Calculated properties

CrSb2 in Pnnm by optB88-vdW → Cr spin moment 2.63 μ_B; vs measured: ordered moment = 1.9 μB (orthorhombic marcasite, for Cr, neutron diffraction)
ε-FeSi in P213 by LAK → Fe spin moment 1.91 μ_B
La2O2Te in I4/mmm by DFT (LDA) → mean atomic volume 21 Å^3/atom; vs measured: volume = 22.13 Å³/atom (diffraction)
B1 BaSe by B3LYP → TO phonon frequency at Γ 98.0 cm⁻¹; vs measured: zone-centre TO phonon = 100 cm⁻¹
alpha-GeSe in Pnma by DFT-r2SCAN → mean atomic volume 25 Å^3/atom; vs measured: volume = 22.57 Å³/atom (diffraction)
β-Ga2O3 in C2/m by HSEsol → B_0 192 GPa; vs measured: bulk modulus = 202 GPa (β)
CuCrO2 in R-3m by r2SCAN+U, with HSE06's ε∞ (remark: the highest polar mode's) → TO phonon frequency at Γ 693 cm⁻¹
zinc-blende AlSb, r2SCAN+rVV10 optimized structure by DD-r2SCANH with spin-orbit coupling → calculated band gap 1.7 eV; vs measured: band gap = 1.58 eV (zincblende, 300 K)